Simulation summary

PBEsol gives copper(I) fluoride in No. 225 a mean density of states in a window of roughly ±0.2 eV centred on EF of 1.082 states/eV per atom and a Fermi-surface average of vF of 1.575 10⁵ m/s.
optB88-vdW predicts that niobium ((001) biaxial strain, ε = +2%) has a mean density of states in a window of roughly ±0.2 eV centred on EF of 1.555 states/eV per atom, a Fermi-surface average of vF of 5.367 10⁵ m/s and a mean in-plane stress σ∥ (positive = tensile) of 3.828 GPa.
BLYP predicts that B2 ruthenium aluminide in No. 221 has a mean density of states in a window of roughly ±0.2 eV centred on EF of 0.867 states/eV per atom, a Fermi-surface average of vF of 5.152 10⁵ m/s, a GH of 89.74 GPa, a VRH Young's modulus of 230.1 GPa, a single-crystal elastic constant C11 of 277.1 GPa and a single-crystal elastic constant C12 of 125.5 GPa. In experiments on it, the shear modulus is 106 GPa (polycrystal, experimental column of Table 8) and the Young's modulus is 267 GPa (B2).
PBEsol predicts that Ta₃W₃N₄ in No. 99 (uniaxially strained by +2.25% along [001]) has a mean density of states in a window of roughly ±0.2 eV centred on EF of 0.269 states/eV per atom and a uniaxial tensile stress (negative in compression) of 9.793 GPa.
PW91 predicts that molybdenum ((001) biaxial strain, ε = +0.75%) has a mean density of states in a window of roughly ±0.2 eV centred on EF of 0.636 states/eV per atom and a Fermi-surface average of vF of 7.775 10⁵ m/s.
PBE gives NiSn₄ in No. 68 (remark: doubtful) a mean density of states in a window of roughly ±0.2 eV centred on EF of 0.371 states/eV per atom.
WC+SOC predicts that TaWMo in No. 156 has a mean density of states in a window of roughly ±0.2 eV centred on EF of 0.470 states/eV per atom and a Fermi-surface average of vF of 6.998 10⁵ m/s.
PBEsol gives zirconium carbosulfide MAX phase ((112̄0) plane strained biaxially by +2.4%, remaining dimensions unchanged) a mean density of states in a window of roughly ±0.2 eV centred on EF of 0.203 states/eV per atom, an energy difference ΔE with respect to the unstrained lattice of 22.19 meV/atom and a mean in-plane stress σ∥ (positive = tensile) of 9.471 GPa.
LDA (VWN) gives ScTaAl₂ in No. 31 ((001) biaxial strain, ε = +2%) a mean density of states in a window of roughly ±0.2 eV centred on EF of 0.647 states/eV per atom.
PBEsol predicts that TiNbNi₄Al₂ in No. 123 has a mean density of states in a window of roughly ±0.2 eV centred on EF of 0.859 states/eV per atom.
r2SCAN predicts that TaHf₂N₃ in No. 8 has a mean density of states in a window of roughly ±0.2 eV centred on EF of 0.445 states/eV per atom.
PBE gives Fe₃Co₂Ni in No. 123 a mean density of states in a window of roughly ±0.2 eV centred on EF of 1.066 states/eV per atom, a degree of spin polarisation around EF of -72.90 % and a highest spin magnetic moment among all atomic sites of 2.764 μ_B.
SCAN predicts that tetragonal chromium monoboride ([110]–[001] shear strain: +2.25%) has a mean density of states in a window of roughly ±0.2 eV centred on EF of 0.496 states/eV per atom.
PBE predicts that Ca₂CuNiO₆ in No. 123 has a mean density of states in a window of roughly ±0.2 eV centred on EF of 0.891 states/eV per atom and a degree of spin polarisation around EF of -47.78 %.
optB88-vdW gives PdNiSi₂ in No. 99 (under 3 GPa pressure) a mean density of states in a window of roughly ±0.2 eV centred on EF of 0.276 states/eV per atom and a Fermi-surface average of vF of 6.520 10⁵ m/s.
PBE gives NaMoS3 in Pm-3m (at 3 GPa) a mean density of states in a window of roughly ±0.2 eV centred on EF of 0.548 states/eV per atom.